Formula & Space group & Case & Method & Result & experiment \\
\hline
CSbO3 & R-3m & - & r2SCAN+D3(BJ)-ATM & volume 12.9 Å^3/atom & - \\
hexagonal LaIrAu & #187 & - & DFT-PBEsol & volume 22.6 Å^3/atom & - \\
CaIrO3-type MgGeO3 & - & (010) in-plane biaxial strain of -1% & DFT-r2SCAN & static dielectric constant 17.9 & unstrained MgGeO3 (Pbca): static permittivity 6.8 (polycrystal, microwave dielectric measurement) \\
Heusler Co2FeSn & - & - & rMS-RPBEl & formation enthalpy -0.15 eV atom⁻¹ & - \\